{"formula": "Fe3P", "sg": "I-4", "xc": "r²SCANh", "lattice constant a [Å]": 9.178, "c-axis length [Å]": 4.459, "experiment": "a = 9.108, c = 4.455 Å (body-centred tetragonal, X-ray diffraction)"}
{"formula": "cubic perovskite IrBaO3", "xc": "r2SCAN meta-GGA", "lattice constant a [Å]": 4.027, "experiment": "a = 4.101 Å (diffraction)"}